DFT results

When tetragonal TaVSe₅ (#107) is calculated with DFT (r2SCAN), the density of states within about 0.2 eV of the Fermi energy is 0.635 states/eV per atom.

When hexagonal La₂Au₂SnAs (#187) is calculated with RPBE, the density of states within about 0.2 eV of the Fermi energy is 0.779 states/eV per atom.

When MnP (P63/mmc) is calculated with DFT (r2SCAN) (remark: not the ground state), the density of states within about 0.2 eV of the Fermi energy is 0.536 states/eV per atom, the ⟨vF⟩ is 3.642 10⁵ m/s, the spin polarization around the Fermi energy is -39.35 % and the largest single-site spin moment (m_max) is 2.427 Bohr magnetons. In experiments on MnP (Pnma), the ordered moment is 1.29 μB (for Mn).

We ran DFT (PBEsol) on rhombohedral PtZn₃SiS₂ (#166) and found that its density of states within about 0.2 eV of the Fermi energy is 0.486 states/eV per atom.

When a 2D sheet of VSnS₄ is calculated with DFT (PBEsol), the density of states within about 0.2 eV of the Fermi energy is 0.434 states/eV per atom, the spin polarization around the Fermi energy is 50.07 % and the largest single-site spin moment (m_max) is 0.623 Bohr magnetons.

We ran WC on tetragonal TiTaC₂ (#123) and found that its density of states within about 0.2 eV of the Fermi energy is 0.294 states/eV per atom and its ⟨vF⟩ is 6.825 10⁵ m/s.

When PbCdTe2 (R-3m) (+1% biaxial strain in the (0001) plane, other dimensions held) is calculated with DFT (PBEsol) (remark: doubtful), the density of states within about 0.2 eV of the Fermi energy is 0.098 states/eV per atom.

We ran PBE+D3(BJ) on rhombohedral TaTe₂ (tantalum(IV) telluride) (#160) and found that its density of states within about 0.2 eV of the Fermi energy is 0.868 states/eV per atom, its ⟨vF⟩ is 2.705 10⁵ m/s, its Drude plasma energy ħω_p averaged over directions is 2.707 eV, its free-carrier plasma energy in the ab plane is 3.212 eV, its Drude ħω_p (c-axis component) is 1.163 eV and its ρ0λ averaged over transport directions is 18.81 10⁻¹⁶ Ω m². Experiment gives TaTe2 (C2/m) a plasma energy of 2.83 eV (in the basal plane, 300 K, ab-plane reflectance).

We ran PBE+D3 on orthorhombic Ag₃Sn (-0.75% biaxial strain in the (001) plane) and found that its density of states within about 0.2 eV of the Fermi energy is 0.297 states/eV per atom.

We ran r²SCAN+rVV10 on tetragonal YNi₂B₂C (yttrium nickel borocarbide) (#139) and found that its density of states within about 0.2 eV of the Fermi energy is 0.442 states/eV per atom.

We ran DFT (PBE) on hexagonal CrTiN₂ (#194) (remark: doubtful) and found that its density of states within about 0.2 eV of the Fermi energy is 0.384 states/eV per atom and its spin polarization around the Fermi energy is -11.68 %.

We ran PW91 on hexagonal Ag₃Cu₂In (#187) (-1.5% biaxial strain in the (0001) plane) (remark: doubtful) and found that its density of states within about 0.2 eV of the Fermi energy is 0.241 states/eV per atom and its total energy per atom referenced to zero strain is 5.091 meV atom⁻¹.

We ran revTPSS on D022 NbPd3 (I4/mmm) and found that its density of states within about 0.2 eV of the Fermi energy is 0.458 states/eV per atom and its ⟨vF⟩ is 4.649 10⁵ m/s.

When L12 Ni₃Fe is calculated with DFT (PBEsol), the density of states within about 0.2 eV of the Fermi energy is 0.748 states/eV per atom, the spin polarization around the Fermi energy is -59.90 %, the largest single-site spin moment (m_max) is 2.832 Bohr magnetons and the ΔE (vs. P2/m phase) is -49.36 meV atom⁻¹. As measured, it has an ordered moment of 2.75 μB (for Fe, neutron diffraction).

When CoAg2Cu (Pmm2) (-1.5% biaxial strain in the (001) plane) is calculated with DFT (PBEsol), the density of states within about 0.2 eV of the Fermi energy is 0.919 states/eV per atom, the spin polarization around the Fermi energy is -65.50 %, the largest single-site spin moment (m_max) is 1.619 Bohr magnetons, the total energy per atom referenced to zero strain is 3.995 meV atom⁻¹ and the direction-averaged in-plane stress σip (positive for tension) is -3.031 GPa.

When rhombohedral Zr₅CN₄ (#166) is calculated with DFT (PBE), the density of states within about 0.2 eV of the Fermi energy is 0.338 states/eV per atom.